Simulation summary

Task: estimate the r2SCAN result for Mn3FePd4 (space group Cmmm).
Answer: V/N 14.5 Å³ per atom

Task: estimate the r2SCAN+rVV10 result for PtGa2Te4 (space group P21/m).
Answer: V/N 28.8 Å³ per atom

Q: What does r2SCAN+U give for Cu3NiO6 (space group R-3)?
A: The V/N is 9.6 Å³ per atom.

Task: estimate the r2SCAN result for Ca9Sn3O2 (space group P-3m1).
Answer: V/N 24.9 Å³ per atom

Q: What does r2SCAN give for Mn2Sn (space group P63/mmc)?
A: The V/N is 17.8 Å³ per atom.
When it is measured, the volume is 15.48 Å³/atom (diffraction).

Task: estimate the r2SCAN+rVV10 result for InZr3F13 (space group R-3m).
Answer: V/N 14.5 Å³ per atom

Q: What does r2SCAN+U give for VAsO4 (space group I41md)?
A: The V/N is 9.8 Å³ per atom.

Task: estimate the r2SCAN+rVV10 result for ZrWS5 (space group P21/m).
Answer: V/N 20.6 Å³ per atom

Q: What does r2SCAN+rVV10 give for CrTeI (space group F-43m)?
A: The V/N is 29.8 Å³ per atom.

Q: What does r2SCAN give for pyroxene-type BiGaO3?
A: The V/N is 13.9 Å³ per atom.

Task: estimate the r2SCAN+rVV10 result for Rh5As4P (space group P21/c).
Answer: V/N 15.1 Å³ per atom

Q: What does r2SCAN give for Mn2IrPd2Cu (space group P-4m2)?
A: The V/N is 13.9 Å³ per atom.

Q: What does PBEsol give for MgVMo3N6 (space group P-6c2)?
A: The V/N is 9.8 Å³ per atom.

Q: What does r2SCAN give for CuVO3 (space group R3c)?
A: The V/N is 9.9 Å³ per atom.

Task: estimate the r2SCAN+U result for SrY2NiO5 (space group Cmcm).
Answer: V/N 13.6 Å³ per atom

Q: What does r2SCAN+rVV10 give for MnFeSe2I (space group P2)?
A: The V/N is 26.0 Å³ per atom.